First-principles data

At the DFT (PBEsol) level, Cu8Ag6PtNi (space group Pm) (-1.2% isotropic strain within the (010) plane) shows a cell parameter a of 4.610 Å, a unit-cell edge length b of 2.743 Å, a c of 17.13 Å, a ρ of 10.84 g/cm3, a mean NN distance of 2.552 Å and a shortest Pt–neighbor distance in the first coordination shell of 2.538 Å.
At the SCAN level, In2PSb (space group P3m1) (-0.5% biaxial strain in the (0001) plane) shows a density of states within about 0.2 eV of the Fermi energy of 0.031 states/eV per atom.
At the DFT (PBE) level, β-Si3N4 (initial space group P63/m) (remark: without LO-TO splitting) shows a highest phonon wavenumber at q = 0 (without LO–TO splitting) of 1027 cm-1. In experiments on it, the highest zone-centre phonon is 1047 cm⁻¹ (Raman).
At the HSE03 level, AgYOS (space group I-4m2) shows a calculated band gap of 0.75 eV.
According to MACE-MPA-0 (machine-learned potential), Ta5Nb5Si6 (space group I-4) (+1.6% biaxial strain in the (001) plane) has a V/N of 16.2 Å³ per atom.
According to PBE+D3(BJ), Bi8Se3S (space group P3m1) has a V/N of 29.8 Å³ per atom.
At the HSE06@PBE level, GaAl3As4 (space group Pm) shows a calculated band gap of 1.75 eV. Experimentally, Ga0.25Al0.75As (alloy, F-43m) has a band gap of 2.0 eV (300 K, indirect, Schottky barrier photoresponse).
At the DFT (PBEsol) level, Al3NiRhCo (space group P4mm) (in the IrRhNiAl3 lattice) shows a mean NN distance of 2.532 Å and a mean distance between the cobalt site and the 14 closest atoms of 2.697 Å.
At the DFT-LDA level, AuCu3-type YIn3 (space group Pm-3m) shows a lowest Γ-point phonon frequency excluding acoustic modes (imaginary reported as negative) of 97.16 cm-1.
According to DFT (PBE), InAlPSb (space group Pmm2) (+1.5% biaxial strain in the (010) plane) has an E(ε) − E(0) of 3.862 meV/atom and an avg. in-plane stress (+ = tension) of 1.616 GPa.
At the HSE06 hybrid DFT level, Al2PAs (space group R3m) (on the lattice of Ga2PAs) shows a calculated smallest valence-to-conduction band gap at the same k-point of 2.896 eV.
According to DFT (PBE), a two-dimensional crystal of NbSe2 (+2.4% in-plane biaxial strain) has a density of states within about 0.2 eV of the Fermi energy of 0.966 states/eV per atom, an E(ε) − E(0) of 13.27 meV/atom and a mean in-plane stress (σ_xx + σ_yy)/2 (negative in compression) of 2.569 N/m.
According to DFT (PBE), In2Ga3PSb4 (space group R3m) (-2% biaxial strain in the (10-10) plane) (remark: doubtful: the k-mesh, or the interpolation on it, may be too coarse) has a density of states within about 0.2 eV of the Fermi energy of 0.082 states/eV per atom.
According to PET-MAD-S 1.6 (machine-learned potential), 4H-Ge (space group P63/mmc) has an aggregate shear-wave velocity V_S of 2.629 km/s and a Debye temperature from elastic constants of 305.4 K. As measured, Ge (Fd-3m) has a transverse speed of sound of 3.1 km/s (293 K) and a Debye temperature of 375 K (0 K, from elastic constants).
At the MACE-MPA-0 (machine-learned potential) level, cubic LaAlO3 (space group Pm-3m) (-3% uniaxial strain along [110]) shows a V/N of 10.9 Å³ per atom. As measured, unstrained LaAlO3 (Pm-3m) has a volume of 11.08 Å³/atom (diffraction).
At the DFT (PBEsol) level, Sn3ZrO6 (space group P4/mmm) (in the TiSn3O6 lattice) shows a calculated smallest valence-to-conduction band gap at the same k-point of 1.674 eV.